Relaxed structures from a DFT study of vanadium (V, which isn't a vacancy) on Si's site in HfSiO4 (I41/amd)

They can include metastable forms and reference structures, such as a clean host or a free molecule. Learned potentials proposed many of the starting structures, and made any amorphous part.

A periodic cell (Hf16O64Si15V, charge +1), relaxed in r2SCAN with forces of up to 0.22 eV/Å left:
96
Lattice="6.5812 -6.5812 5.9708 6.5812 6.5812 5.9708 -6.5812 -6.5812 5.9708" pbc="T T T"
O -1.213 -1.644 2.646
O 1.214 -1.642 2.646
Si 0 -1.642 3.73
Hf 3.369 1.644 3.751
O 3.295 -2.863 4.148
O 3.298 -0.426 4.149
O 0 -2.854 4.812
O 0 -0.404 4.792
Hf -0.001 -4.937 5.225
Si 3.292 -1.645 5.225
O -2.083 -4.936 5.637
O 2.082 -4.937 5.636
O 2.08 1.646 5.65
O 4.518 1.646 5.646
O -4.534 -4.937 5.659
O 4.533 -4.935 5.658
O 2.073 -1.641 6.302
O 4.511 -1.64 6.302
Si -3.295 -4.937 6.72
Si 3.295 -4.936 6.719
Hf 0 -1.656 6.713
Hf 6.583 -1.567 6.696
Si 3.296 1.644 6.727
Hf 6.583 4.857 6.696
O 0 -6.151 7.126
O 6.577 -6.215 7.086
O 0 -3.723 7.125
O 6.582 -3.654 7.096
O 6.581 0.442 7.129
O 6.582 2.848 7.131
O -3.29 -6.151 7.802
O 3.293 -6.15 7.803
O -3.292 -3.723 7.804
O 3.293 -3.724 7.804
O 3.297 0.429 7.803
O 3.298 2.86 7.804
Hf -3.29 -8.228 8.21
Hf 3.29 -8.228 8.212
Si 0.001 -4.937 8.199
V 6.582 -4.936 8.21
Hf 3.289 -1.645 8.211
Si 6.581 1.644 8.222
O -1.216 -8.221 8.617
O 1.216 -8.22 8.616
O -1.216 -1.655 8.617
O 1.216 -1.655 8.617
O 5.368 -1.646 8.618
O 7.795 -1.645 8.618
O -1.202 -4.937 9.291
O 1.204 -4.937 9.29
O 5.302 -4.938 9.331
O 7.863 -4.943 9.327
O 5.367 1.644 9.294
O 7.795 1.644 9.296
Si 0 -8.223 9.693
Hf 3.213 -4.937 9.726
Si 0 -1.652 9.692
Si 6.581 -1.65 9.701
Hf 3.3 1.645 9.709
Hf 9.862 1.645 9.706
O 3.287 -9.445 10.118
O 3.285 -7.007 10.119
O 3.285 -2.866 10.119
O 9.878 -2.866 10.119
O 3.286 -0.428 10.118
O 9.878 -0.428 10.119
O -0.001 -9.438 10.77
O -0.001 -7.001 10.773
O -0.001 -2.874 10.773
O 6.583 -2.89 10.761
O 0 -0.436 10.768
O 6.581 -0.439 10.785
Hf 0.002 -11.519 11.117
Si 3.29 -8.226 11.195
Hf 0.002 -4.939 11.196
Si 3.291 -1.646 11.196
Si 9.873 -1.646 11.196
Hf 6.578 -4.938 11.274
O 2.064 -4.936 11.618
O 4.501 -4.936 11.623
O 2.07 -8.221 12.272
O 4.509 -8.223 12.272
O 2.071 -1.652 12.272
O 4.508 -1.651 12.273
O 8.655 -1.651 12.273
O 11.092 -1.653 12.273
Si 3.286 -4.937 12.699
Hf 6.581 -1.637 12.684
O 6.583 -6.154 13.106
O 6.583 -3.72 13.106
O 3.282 -6.153 13.775
O 3.281 -3.721 13.775
Hf 3.291 -8.226 14.178
Si 6.581 -4.937 14.182
O 5.364 -4.937 15.257
O 7.798 -4.937 15.256

A periodic cell (Hf16O64Si15V, charge -1, atomic moments summing to 1.8 μB), relaxed in r2SCAN with forces of up to 0.52 eV/Å left:
96
Lattice="6.5812 -6.5812 5.9708 6.5812 6.5812 5.9708 -6.5812 -6.5812 5.9708" pbc="T T T"
O -1.216 -1.624 2.651
O 1.216 -1.624 2.652
Si 0 -1.638 3.726
Hf 3.284 1.643 3.784
O 3.289 -2.86 4.15
O 3.307 -0.433 4.151
O 0 -2.868 4.796
O 0 -0.448 4.833
Hf -0.001 -4.936 5.224
Si 3.292 -1.645 5.225
O -4.489 -4.937 5.618
O 4.488 -4.937 5.616
O -2.069 -4.937 5.654
O 2.07 -4.937 5.653
O 2.089 1.645 5.735
O 4.524 1.645 5.661
O 2.077 -1.648 6.301
O 4.504 -1.631 6.3
Si -3.298 -4.937 6.724
Si 3.298 -4.937 6.723
Hf 6.583 -1.651 6.664
Hf 0 -1.647 6.703
Hf 6.583 4.941 6.665
Si 3.323 1.644 6.759
O 6.58 -6.241 6.915
O 6.582 -3.632 6.915
O 0 -6.15 7.119
O 0 -3.724 7.119
O 6.581 0.43 7.139
O 6.581 2.86 7.14
O -3.312 -6.154 7.798
O 3.313 -6.153 7.799
O -3.313 -3.721 7.799
O 3.312 -3.722 7.799
O 3.331 0.422 7.826
O 3.331 2.866 7.827
Hf -3.301 -8.218 8.21
Hf 3.301 -8.217 8.213
Si 0 -4.937 8.205
V 6.582 -4.937 8.21
Hf 3.301 -1.657 8.211
Si 6.582 1.645 8.216
O -1.223 -8.187 8.594
O 1.223 -8.187 8.594
O -1.223 -1.687 8.594
O 1.223 -1.687 8.594
O 5.365 -1.668 8.622
O 7.798 -1.668 8.622
O -1.215 -4.937 9.281
O 1.215 -4.937 9.28
O 5.368 1.644 9.301
O 7.794 1.644 9.302
O 5.277 -4.937 9.505
O 7.886 -4.938 9.506
Si 0 -8.195 9.661
Si 0 -1.678 9.661
Si 6.581 -1.654 9.697
Hf 3.292 1.645 9.719
Hf 9.87 1.645 9.714
Hf 3.296 -4.937 9.759
O 3.293 -9.442 10.12
O 3.276 -7.014 10.121
O 3.275 -2.859 10.12
O 9.888 -2.859 10.12
O 3.293 -0.432 10.12
O 9.871 -0.432 10.12
O 0 -9.429 10.685
O 0 -0.444 10.685
O -0.001 -6.994 10.759
O -0.001 -2.88 10.759
O 6.582 -2.845 10.803
O 6.582 -0.425 10.768
Hf 0.001 -11.518 11.175
Si 3.29 -8.227 11.196
Hf 0.002 -4.937 11.197
Hf 6.58 -4.937 11.216
Si 3.29 -1.647 11.195
Si 9.873 -1.647 11.196
O 2.057 -4.936 11.633
O 4.493 -4.936 11.707
O 2.077 -8.212 12.269
O 4.506 -8.23 12.271
O 2.078 -1.662 12.27
O 11.085 -1.662 12.271
O 4.505 -1.644 12.271
O 8.658 -1.644 12.272
Si 3.258 -4.937 12.731
Hf 6.581 -1.646 12.675
O 6.582 -6.166 13.12
O 6.582 -3.708 13.12
O 3.25 -6.16 13.797
O 3.25 -3.714 13.797
Hf 3.28 -8.237 14.178
Si 6.581 -4.937 14.181
O 5.352 -4.937 15.242
O 7.811 -4.937 15.242

A periodic cell (Hf16O64Si15V, charge -3, atomic moments summing to 3.3 μB), relaxed in r2SCAN with forces of up to 0.19 eV/Å left:
96
Lattice="6.5812 -6.5812 5.9708 6.5812 6.5812 5.9708 -6.5812 -6.5812 5.9708" pbc="T T T"
O 1.212 -1.606 2.642
O -1.225 -1.629 2.669
Si 0.003 -1.623 3.723
Hf 3.245 1.658 3.797
O 3.276 -2.846 4.14
O 3.294 -0.432 4.155
O 0.004 -2.869 4.784
O 0.061 -0.465 4.857
Hf 0.001 -4.935 5.225
Si 3.293 -1.644 5.225
O -4.469 -4.996 5.593
O 4.471 -4.877 5.592
O -2.064 -4.94 5.666
O 2.067 -4.934 5.666
O 4.533 1.642 5.672
O 2.096 1.606 5.788
O 2.091 -1.661 6.31
O 4.506 -1.643 6.295
Hf 6.568 4.976 6.649
Si -3.31 -4.938 6.726
Si 3.313 -4.934 6.726
Hf 6.597 -1.692 6.652
Hf 0.01 -1.648 6.696
O 6.411 -6.246 6.829
O 6.753 -3.632 6.837
Si 3.343 1.634 6.777
O -0.007 -6.145 7.113
O 0.007 -3.728 7.113
O 6.595 0.427 7.144
O 6.566 2.858 7.143
O 3.308 -6.162 7.78
O -3.333 -6.146 7.808
O -3.307 -3.708 7.779
O 3.331 -3.726 7.808
O 3.363 0.409 7.84
O 3.346 2.86 7.839
Hf -3.313 -8.206 8.209
Hf 3.303 -8.215 8.212
Si -0.001 -4.937 8.208
V 6.576 -4.945 8.21
Hf 3.312 -1.669 8.211
Si 6.581 1.643 8.212
O -1.235 -8.156 8.582
O 1.216 -8.172 8.581
O -1.217 -1.703 8.582
O 1.236 -1.719 8.579
O 5.373 -1.688 8.613
O 7.809 -1.663 8.642
O 1.214 -4.952 9.278
O -1.216 -4.922 9.278
O 5.373 1.638 9.308
O 7.789 1.651 9.308
Si -0.01 -8.175 9.643
O 5.273 -5.104 9.589
O 7.886 -4.759 9.585
Si 0.011 -1.699 9.642
Si 6.58 -1.666 9.695
Hf 3.293 1.635 9.726
Hf 9.869 1.655 9.723
Hf 3.332 -4.951 9.772
O 3.282 -9.456 10.133
O 3.256 -7.034 10.116
O 3.287 -2.862 10.126
O 9.908 -2.839 10.114
O 3.308 -0.446 10.11
O 9.882 -0.419 10.132
O -0.036 -9.422 10.632
O 0.037 -0.451 10.628
O -0.003 -6.985 10.748
O 0.002 -2.889 10.747
O 6.522 -2.824 10.828
O 6.579 -0.419 10.755
Hf 0.002 -11.519 11.196
Si 3.295 -8.232 11.196
Hf 0.002 -4.938 11.197
Hf 6.58 -4.935 11.196
Si 3.289 -1.648 11.195
Si 9.867 -1.642 11.195
O 2.048 -4.934 11.645
O 4.486 -4.901 11.763
O 2.097 -8.194 12.276
O 4.519 -8.218 12.258
O 2.076 -1.65 12.264
O 8.644 -1.656 12.258
O 11.065 -1.682 12.275
O 4.491 -1.629 12.281
Si 3.238 -4.927 12.75
Hf 6.571 -1.644 12.667
O 6.582 -6.174 13.133
O 6.583 -3.7 13.133
O 3.234 -6.155 13.81
O 3.218 -3.701 13.812
Hf 3.279 -8.239 14.178
Si 6.581 -4.937 14.181
O 5.344 -4.936 15.229
O 7.818 -4.936 15.229

A periodic cell (Hf16O64Si15V, charge -2, atomic moments summing to 2.6 μB), relaxed in r2SCAN with forces of up to 0.38 eV/Å left:
96
Lattice="6.5812 -6.5812 5.9708 6.5812 6.5812 5.9708 -6.5812 -6.5812 5.9708" pbc="T T T"
O -1.215 -1.61 2.649
O 1.216 -1.61 2.65
Si 0 -1.625 3.723
Hf 3.253 1.644 3.802
O 3.287 -2.858 4.15
O 3.308 -0.435 4.153
O 0 -2.868 4.785
O 0 -0.462 4.855
Hf 0 -4.936 5.224
Si 3.292 -1.645 5.225
O -4.474 -4.937 5.596
O 4.475 -4.937 5.595
O -2.068 -4.937 5.665
O 2.069 -4.937 5.664
O 4.533 1.645 5.67
O 2.096 1.645 5.79
O 2.079 -1.651 6.301
O 4.502 -1.63 6.298
Hf 6.583 -1.683 6.646
Hf 6.583 4.971 6.646
Si -3.311 -4.937 6.728
Si 3.312 -4.937 6.727
Hf 0 -1.65 6.696
O 6.581 -6.242 6.83
O 6.583 -3.632 6.833
Si 3.344 1.644 6.779
O 0 -6.146 7.112
O 0 -3.727 7.112
O 6.58 0.427 7.145
O 6.581 2.863 7.145
O -3.326 -6.153 7.8
O 3.326 -6.152 7.801
O -3.326 -3.721 7.8
O 3.326 -3.722 7.801
O 3.356 0.418 7.841
O 3.356 2.87 7.841
Hf -3.307 -8.212 8.21
Hf 3.306 -8.212 8.212
Si 0 -4.937 8.206
V 6.58 -4.939 8.21
Hf 3.306 -1.662 8.211
Si 6.582 1.645 8.215
O -1.227 -8.162 8.58
O 1.227 -8.162 8.579
O -1.227 -1.712 8.579
O 1.227 -1.712 8.579
O 5.366 -1.681 8.62
O 7.797 -1.681 8.621
O -1.217 -4.937 9.276
O 1.218 -4.937 9.275
O 5.371 1.644 9.308
O 7.791 1.644 9.309
Si 0 -8.174 9.642
O 5.276 -4.936 9.589
O 7.886 -4.937 9.589
Si 0 -1.7 9.641
Si 6.581 -1.666 9.693
Hf 3.295 1.645 9.726
Hf 9.867 1.645 9.722
Hf 3.326 -4.937 9.777
O 3.295 -9.439 10.12
O 3.274 -7.016 10.124
O 3.274 -2.857 10.123
O 9.889 -2.857 10.123
O 3.296 -0.434 10.12
O 9.868 -0.435 10.12
O -0.001 -9.422 10.63
O 0 -0.452 10.63
O -0.001 -2.888 10.75
O 0 -6.985 10.75
O 6.582 -2.83 10.825
O 6.582 -0.424 10.757
Hf 0.002 -11.518 11.179
Si 3.29 -8.226 11.196
Hf 0.002 -4.937 11.197
Hf 6.58 -4.937 11.212
Si 3.29 -1.647 11.195
Si 9.873 -1.647 11.196
O 2.049 -4.936 11.642
O 4.486 -4.937 11.763
O 2.079 -8.211 12.267
O 4.503 -8.232 12.27
O 2.08 -1.663 12.268
O 11.083 -1.664 12.268
O 4.502 -1.642 12.271
O 8.661 -1.642 12.272
Hf 6.581 -1.642 12.667
Si 3.237 -4.937 12.751
O 6.582 -6.175 13.133
O 6.582 -3.698 13.133
O 3.225 -6.164 13.812
O 3.225 -3.71 13.812
Hf 3.274 -8.243 14.178
Si 6.581 -4.937 14.181
O 5.343 -4.937 15.229
O 7.82 -4.936 15.229

A periodic cell (Hf16O64Si15V, atomic moments summing to 0.9 μB), relaxed in r2SCAN with forces of up to 0.34 eV/Å left:
96
Lattice="6.5812 -6.5812 5.9708 6.5812 6.5812 5.9708 -6.5812 -6.5812 5.9708" pbc="T T T"
O -1.213 -1.636 2.645
O 1.217 -1.642 2.65
Si -0.001 -1.645 3.727
Hf 3.325 1.637 3.763
O 3.292 -2.868 4.148
O 3.305 -0.436 4.147
O -0.001 -2.866 4.803
O -0.01 -0.433 4.813
Hf -0.001 -4.941 5.222
Si 3.29 -1.651 5.223
O 4.508 -4.95 5.633
O -4.508 -4.931 5.634
O -2.075 -4.939 5.643
O 2.076 -4.942 5.642
O 2.084 1.642 5.686
O 4.52 1.642 5.651
O 2.073 -1.648 6.299
O 4.505 -1.637 6.3
Si -3.295 -4.939 6.72
Si 3.296 -4.942 6.719
Hf -0.002 -1.653 6.707
Hf 6.58 -1.614 6.682
Si 3.307 1.642 6.74
Hf 6.586 4.898 6.681
O 6.641 -6.229 7.002
O 6.521 -3.65 7.003
O 0.001 -6.155 7.121
O 0 -3.726 7.12
O 6.58 0.432 7.132
O 6.582 2.851 7.134
O -3.297 -6.158 7.795
O 3.305 -6.154 7.801
O -3.305 -3.727 7.801
O 3.298 -3.725 7.797
O 3.311 0.424 7.812
O 3.313 2.861 7.812
Hf -3.292 -8.23 8.208
Hf 3.296 -8.225 8.211
Si 0 -4.941 8.199
V 6.582 -4.94 8.207
Hf 3.293 -1.652 8.208
Si 6.582 1.64 8.217
O -1.217 -8.21 8.605
O 1.221 -8.208 8.605
O -1.222 -1.673 8.605
O 1.218 -1.671 8.604
O 5.365 -1.656 8.62
O 7.795 -1.662 8.616
O -1.209 -4.941 9.284
O 1.209 -4.94 9.283
O 5.367 1.641 9.295
O 7.796 1.64 9.296
O 7.87 -5.005 9.414
O 5.293 -4.88 9.414
Si 0.002 -8.215 9.677
Hf 3.256 -4.937 9.738
Si -0.001 -1.666 9.676
Si 6.583 -1.654 9.697
Hf 3.294 1.644 9.711
Hf 9.868 1.639 9.706
O 3.291 -9.444 10.116
O 3.283 -7.01 10.119
O 3.278 -2.864 10.116
O 9.88 -2.869 10.118
O 3.289 -0.432 10.118
O 9.874 -0.437 10.116
O 0 -9.438 10.73
O -0.001 -0.443 10.729
O 0 -7.002 10.765
O -0.001 -2.878 10.765
O 6.592 -2.867 10.782
O 6.582 -0.435 10.775
Hf 0.001 -11.522 11.153
Si 3.289 -8.228 11.193
Hf 0.002 -4.94 11.194
Hf 6.581 -4.94 11.236
Si 9.875 -1.652 11.194
Si 3.292 -1.649 11.193
O 2.062 -4.94 11.622
O 4.498 -4.941 11.659
O 2.07 -8.223 12.267
O 4.505 -8.231 12.27
O 2.077 -1.662 12.27
O 4.509 -1.651 12.269
O 11.092 -1.659 12.269
O 8.66 -1.65 12.272
Si 3.274 -4.942 12.711
Hf 6.583 -1.647 12.679
O 6.582 -6.163 13.109
O 6.583 -3.718 13.109
O 3.268 -6.162 13.782
O 3.27 -3.722 13.782
Hf 3.283 -8.237 14.176
Si 6.581 -4.94 14.179
O 5.36 -4.941 15.25
O 7.803 -4.939 15.249

A periodic cell (Hf42O168Si41V, charge +1), relaxed in r2SCAN:
252
Lattice="-13.1625 0 5.9708 -6.5812 -13.1625 0 3.2906 3.2906 14.927" pbc="T T T"
O -4.512 -8.218 0.329
Si -3.289 -4.936 0.744
O -6.586 -12.799 1.123
O -6.584 -10.232 1.125
O -9.874 -12.73 1.833
O -3.292 -6.152 1.824
O -3.287 -3.72 1.825
V -6.584 -11.516 2.239
Si -6.58 -4.907 2.244
Hf -3.293 -1.649 2.24
O -7.796 -8.224 2.645
O -5.368 -8.223 2.644
O -1.213 -1.647 2.646
O -5.363 -1.636 2.655
O -11.981 -11.517 3.324
O -7.796 -4.929 3.32
O -5.363 -4.928 3.319
O -7.866 -11.516 3.354
Si -6.582 -8.229 3.728
Hf -9.871 -4.936 3.731
Hf -3.29 -4.935 3.732
Si -6.581 -1.642 3.734
Hf -9.963 -11.517 3.754
O -9.88 -9.447 4.149
O -9.87 -7.014 4.143
O -3.294 -7.012 4.141
O -9.869 -2.862 4.144
O -3.286 -2.858 4.143
O -3.297 -0.424 4.15
O -13.17 -9.455 4.811
O -6.581 -9.468 4.791
O -13.164 -7.025 4.81
O -6.582 -7.02 4.815
O -6.58 -2.86 4.812
O -6.586 -0.426 4.815
O 0.001 -0.404 4.792
Hf -13.191 -11.522 5.237
Si -9.873 -8.227 5.226
Hf -13.162 -4.967 5.214
Hf -6.581 -4.934 5.224
Si -9.871 -1.646 5.223
Si -3.289 -1.645 5.226
Hf -6.581 -11.517 5.301
O -15.259 -11.519 5.638
O -11.103 -11.517 5.645
O -8.665 -11.515 5.648
O -11.09 -4.941 5.636
O -8.656 -4.938 5.636
O -4.507 -4.935 5.634
O -2.074 -4.933 5.634
O -17.704 -11.517 5.658
O -15.241 -8.234 6.305
O -11.089 -8.229 6.305
O -8.652 -8.232 6.301
O -4.511 -8.233 6.3
O -11.091 -1.654 6.301
O -8.657 -1.642 6.306
O -4.506 -1.646 6.305
O -2.069 -1.639 6.302
Si -16.468 -11.518 6.724
Si -9.88 -11.516 6.726
Hf -13.163 -8.237 6.718
Hf -6.583 -8.214 6.721
Si -9.872 -4.939 6.715
Si -3.29 -4.934 6.714
Hf -13.16 -1.737 6.697
Hf -6.58 -1.65 6.718
O -13.164 -10.307 7.132
O -6.579 -10.305 7.136
O -13.164 -6.173 7.13
O -6.581 -6.152 7.128
O -13.162 -3.753 7.128
O -6.582 -3.721 7.127
O -6.582 0.426 7.132
O 0.004 0.434 7.136
O -16.458 -10.303 7.805
O -9.874 -10.299 7.801
O -9.871 -6.155 7.796
O -3.292 -6.151 7.792
O -9.875 -3.722 7.795
O -3.289 -3.718 7.794
O -9.876 0.43 7.805
O -3.293 0.429 7.799
Si -13.138 -11.522 8.21
Hf -16.45 -8.222 8.209
Hf -9.874 -8.225 8.211
Hf -3.29 -8.224 8.201
Si -13.162 -4.965 8.215
Si -6.582 -4.935 8.21
Hf -9.866 -1.652 8.21
Hf -3.29 -1.644 8.21
Si 0.007 1.646 8.228
O -14.379 -8.236 8.624
O -11.947 -8.234 8.624
O -7.796 -8.227 8.62
O -5.366 -8.227 8.619
O -11.948 -1.647 8.616
O -7.796 -1.645 8.623
O -5.364 -1.645 8.622
O -1.212 -1.643 8.619
O -18.463 -11.518 9.325
O -14.35 -11.519 9.295
O -11.929 -11.518 9.292
O -14.379 -4.945 9.29
O -11.946 -4.946 9.29
O -7.798 -4.935 9.288
O -5.365 -4.935 9.287
O -1.212 1.646 9.295
O 1.226 1.646 9.294
Hf -16.364 -11.518 9.727
Hf -9.863 -11.514 9.705
Si -13.162 -8.232 9.705
Si -6.581 -8.226 9.702
Hf -9.87 -4.936 9.702
Hf -3.291 -4.928 9.696
Si -13.161 -1.643 9.701
Si -6.578 -1.644 9.703
Si 0.003 -1.645 9.702
O -16.447 -9.447 10.119
O -9.868 -9.441 10.117
O -9.872 -7.009 10.114
O -3.294 -7.006 10.107
O -9.874 -2.859 10.113
O -3.289 -2.856 10.113
O -9.863 -0.426 10.12
O -3.285 -0.424 10.114
O -13.16 -9.447 10.786
O -6.58 -9.442 10.783
O -13.164 -7.013 10.782
O -6.581 -7.011 10.783
O -13.161 -2.853 10.785
O -6.58 -2.859 10.783
O -6.577 -0.426 10.783
O 0.005 -0.428 10.782
Si -16.454 -8.226 11.195
Si -9.874 -8.224 11.195
Si -3.297 -8.225 11.173
Hf -13.161 -4.939 11.195
Hf -6.582 -4.932 11.193
Si -9.87 -1.646 11.197
Si -3.288 -1.64 11.193
Hf -6.553 1.645 11.208
Hf 0.007 1.644 11.201
O -17.658 -11.519 11.62
O -15.221 -11.518 11.614
O -11.088 -4.934 11.606
O -8.654 -4.936 11.606
O -4.508 -4.925 11.602
O -2.074 -4.926 11.602
O 2.079 1.636 11.606
O -4.493 1.652 11.611
O -2.064 1.654 11.611
O -15.239 -8.225 12.275
O -11.088 -8.224 12.277
O -8.656 -8.222 12.275
O -4.506 -8.225 12.267
O -11.09 -1.639 12.272
O -8.654 -1.647 12.276
O -4.504 -1.636 12.274
O -2.072 -1.637 12.274
Hf -13.163 -8.226 12.688
Hf -6.595 -8.224 12.682
Si -9.871 -4.934 12.685
Si -3.291 -4.923 12.677
Hf -13.16 -1.658 12.693
Hf -6.579 -1.646 12.688
Hf 0.002 -1.647 12.686
Si -9.859 1.644 12.697
Si -3.277 1.658 12.69
O -13.152 -10.301 13.103
O -6.57 -10.296 13.105
O -13.163 -6.151 13.097
O -6.575 -6.155 13.102
O -13.161 -3.72 13.099
O -6.58 -3.719 13.098
O -6.57 0.43 13.102
O 0.003 0.431 13.1
O -16.443 -10.301 13.77
O -9.863 -10.29 13.77
O -9.87 -6.15 13.767
O -3.292 -6.141 13.754
O -9.872 -3.719 13.766
O -3.289 -3.704 13.761
O -9.86 0.427 13.772
O -3.282 0.442 13.768
Hf -3.298 -8.225 14.103
Hf -9.875 -8.219 14.18
Si -13.162 -4.938 14.18
Si -6.581 -4.935 14.178
Hf -9.867 -1.649 14.181
Hf -3.288 -1.616 14.17
Si -6.573 1.646 14.183
Si 0.004 1.646 14.181
O -14.381 -8.227 14.59
O -11.947 -8.224 14.595
O -7.79 -8.225 14.59
O -5.343 -8.225 14.613
O -11.944 -1.645 14.591
O -7.793 -1.646 14.592
O -5.359 -1.642 14.593
O -1.215 -1.641 14.592
O -14.379 -4.936 15.258
O -11.947 -4.937 15.259
O -7.795 -4.938 15.261
O -5.361 -4.928 15.256
O -7.79 1.643 15.261
O -5.358 1.648 15.264
O 1.223 1.637 15.258
O -1.21 1.652 15.263
Hf -3.291 -4.843 15.65
Si -13.167 -8.226 15.671
Si -6.581 -8.225 15.676
Hf -9.873 -4.934 15.669
Si -6.577 -1.644 15.672
Hf -9.86 1.638 15.673
Hf -3.287 1.658 15.676
O -16.454 -9.447 16.08
O -9.879 -9.437 16.087
O -9.88 -7.007 16.086
O -9.87 -2.866 16.083
O -3.289 -2.828 16.084
O -9.869 -0.434 16.086
O -3.288 -0.408 16.087
O -13.17 -9.442 16.754
O -13.172 -7.011 16.754
O -6.585 -7.012 16.761
O -13.162 -2.861 16.752
O -6.576 -2.862 16.752
O -6.579 -0.43 16.754
Si -9.9 -8.222 17.161
Hf -13.163 -4.934 17.163
Hf -6.586 -4.931 17.166
Si -9.87 -1.651 17.164
Hf -6.575 1.643 17.166
O -11.091 -4.943 17.577
O -8.657 -4.944 17.579
O -8.65 1.635 17.576
O -4.506 1.653 17.582
O -15.249 -8.226 18.238
O -11.108 -8.226 18.247
O -11.086 -1.655 18.245
O -8.654 -1.656 18.245
Hf -13.167 -8.227 18.653
Si -9.875 -4.949 18.655
Si -9.867 1.633 18.652
O -13.174 -6.158 19.074
O -13.161 -3.721 19.069
O -6.591 2.866 19.076
O -9.868 0.413 19.734
O -9.87 2.852 19.727
Si -13.164 -4.936 20.149
O -11.943 -1.649 20.563
